First-principles data

When boron nitride [F-43m] ((110) in-plane biaxial strain of -2%) is calculated with GFN1-xTB (tight binding), the directional harmonic mean hole mass ⟨1/mh*⟩⁻¹ is 0.751 m₀, the strain energy is 15.40 meV per atom and the average in-plane stress (tensile positive) is -21.68 GPa. When WGeSi [I4mm] is calculated with DFT (r2SCAN), the E_form is -0.1 eV/atom. We ran DFT-LDA on fluorite-type strontium chloride [Fm-3m] (at 4.5 GPa) and found that its computed direct gap Eg,dir is 5.057 eV. Experimentally, SrCl2 (Fm-3m) at ambient pressure has a band gap of 7.5 eV. We ran GW (G₀W₀@PBEsol) on ZB indium(III) phosphide ((111) in-plane biaxial strain of -1.5%) and found that its computed energy band gap is 1.2 eV. In experiments on unstrained InP (cubic (-43m), F-43m), the band gap is 1.35 eV. When SnSi5 [I-4m2] (+1.5% biaxial strain in the (001) plane) is calculated with DFT (r2SCAN), the mean atomic volume is 23 A^3/atom. When α-magnesium metal ((10-10) in-plane biaxial strain of +4.5%) is calculated with PBE+rVV10L, the mean atomic volume is 24 A^3/atom. As measured, unstrained Mg (P63/mmc) has a volume of 23.24 Å³/atom (diffraction). When alpha-beryllium sulphate ((001) in-plane biaxial strain of +1%) is calculated with DFT-LDA, the mean atomic volume is 11 A^3/atom. Measurements on unstrained BeSO4 (I-4) find a volume of 11.59 Å³/atom (diffraction). We ran DFT (PBEsol) on NbHfB2 [R-3m] and found that its computed energy band gap is 0.0 eV. When B1 silver(I) chloride is calculated with DFT (PBEsol), the G_Hill is 7.78 GPa, the Young's modulus (Voigt–Reuss–Hill average) is 22.33 GPa, the second-order elastic constant C11 is 78.17 GPa, the second-order elastic constant C12 is 46.75 GPa, the second-order elastic constant C44 is 4.66 GPa and the Poisson's ratio νH in the Hill approximation is 0.435. Experimentally, it has a shear modulus of 7.1 GPa, a Young's modulus of 20 GPa, a C11 of 59.85 GPa (NaCl type, single crystal, 300 K), a C12 of 36 GPa (single crystal, 298 K), a C44 of 6.25 GPa (NaCl structure, single crystal, 298 K) and a Poisson's ratio of 0.415 (rock salt, 293 K, Hill average of single-crystal constants, ultrasonic pulse). When BGaP2 [P-4m2] is calculated with DFT (PBEsol), the bulk modulus is 118 GPa. We ran DFT (PBEsol) on AlB2-type titanium diboride [P6/mmm] and found that its bulk modulus is 266 GPa. In the lab, TiB2 (P6/mmm) shows a bulk modulus of 251 GPa (298 K, adiabatic). When InKS2 [R-3m] is calculated with PBEsol on HSE06 bands with spin–orbit coupling, the μn (directional avg., T = 300 K) is 150.3 cm²/(V s), the μe in the basal plane at room temperature is 162.8 cm²/(V s) and the μn (∥ c, T = 300 K) is 125.4 cm²/(V s). We ran DFT (PBEsol) on B32 CdLi and found that its mean atomic volume is 18 A^3/atom. We ran DFT (r2SCAN) on hcp Ag [P63/mmc] and found that its basal-plane resistivity due to electron-phonon scattering at room temperature is 1.891 μΩ·cm, its c-axis ρe-ph at room temperature is 1.942 μΩ·cm, its λe-ph is 0.147 and its 300 K electron mean free path is 46.06 nm. As measured, Ag (Fm-3m) has a resistivity of 1.61 μΩ cm (bulk), a resistivity of 1.6 μΩ cm (bulk) and an electron–phonon coupling constant of 0.1 (empirical, from tunnelling, Tc and specific heat). We ran DFT (PBE) on TaVSi2 [P-6m2] and found that its E_form is 0.3 eV/atom. When hafnium orthosilicate [I41/amd] is calculated with DFT (PBEsol), the isotropic average of the lattice thermal conductivity tensor at room temperature is 19.08 W/(m·K), the κL perpendicular to c at room temperature is 18.47 W/(m·K), the κL along the c axis at room temperature is 20.29 W/(m·K) and the average κL at room temperature (isotopically pure) is 19.20 W/(m·K). When HfSiO4 (I41/amd) is measured, the thermal conductivity is 11 W/(m K) (polycrystal, 295 K) and the thermal conductivity is 13.3 W/(m K) (polycrystal, 97.6% dense, 303 K, laser flash and hot disk). When CsCl-type YCu is calculated with DFT (PBE) (remark: without LO-TO splitting), the highest optical phonon frequency at Γ is 139 cm^-1. When beta′-ZnAu (at 10 GPa) is calculated with DFT (r2SCAN), the λe-ph is 0.456 and the 300 K electron mean free path is 14.56 nm. When cubic cadmium(II) fluoride (in the unit cell of CaF2) is calculated with WC, the electron band mass is 0.37 m₀. In the lab, unstrained CdF2 (Fm-3m) shows an electron mass of 0.4 m_e. When antifluorite Rb2Te [Fm-3m] is calculated with GW (G₀W₀@LDA), the computed energy band gap is 3.2 eV. As measured, Rb2Te (phase not stated) has a band gap of 3.3 eV. When rocksalt barium selenide [Fm-3m] (uniaxial [110] strain of -1.5%) is calculated with PBEsol+SOC, the directional harmonic mean hole mass ⟨1/mh*⟩⁻¹ is 0.445 m₀. We ran PET-OMAD-S+D3(BJ) (machine-learned potential) on InSc2YN4 [Cmmm] and found that its bulk modulus is 194 GPa. When cesium peroxide [P63/mmc] is calculated with GLLB-SC, the electron band mass is 1.59 m₀. We ran DFT (PBEsol) on B3 zinc(II) oxide (biaxially strained by +2% in the (001) plane, cell otherwise fixed) and found that its average nearest-neighbor distance is 1.997 Å, its minimum first-shell distance around O is 1.997 Å and its d_max from O to its first coordination shell is 1.997 Å.